First-principles data

Calculations on CoSiW (Amm2) (under uniaxial strain of -0.8% in the [010] direction) with DFT (PBE) yield a longest Co–X distance (X = first-shell neighbor) of 2.771 Å and a mean transverse normal strain of 0.188 %. Calculations on wurtzite boron phosphide with DFT (PBE) yield a C33 of 450.8 GPa and a C44 of 136.0 GPa. Calculations on O9RuSr3TiZr (P3m1) (under uniaxial strain of -2.4% in the [0001] direction) with LDA+U yield a max. atomic spin moment ms of 1.330 μ_B. With DFT (r2SCAN), we obtain for K2RbBiCl6 (Fm-3m) a V/N of 38.0 Å^3/atom. Calculations on NiSn (Pm-3m) (on the lattice of NiAl) with DFT (PBE) yield a N(E) within ~0.2 eV of EF of 0.339 states/eV per atom, an average Fermi velocity of 6.033 10⁵ m/s and a max. atomic spin moment ms of 0.000 μ_B. With DFT (PBEsol), we obtain for Pt3NiCu8 (Pmmm) (+1.5% uniaxial strain along [100]) a longest Cu–X distance (X = first-shell neighbor) of 2.614 Å and a mean transverse normal strain of -0.600 %. Calculations on zirconium silicon sulfide (P4/nmm) ((110) plane strained biaxially by -0.8%) with DFT (r2SCAN) yield a V/N of 16.9 Å^3/atom. Measurements on unstrained ZrSiS (P4/nmm) find a volume of 16.95 Å³/atom (diffraction). With DFT (PBEsol), we obtain for β-PtTi a V/N of 15.5 Å^3/atom. When it is measured, the volume is 16.26 Å³/atom (diffraction).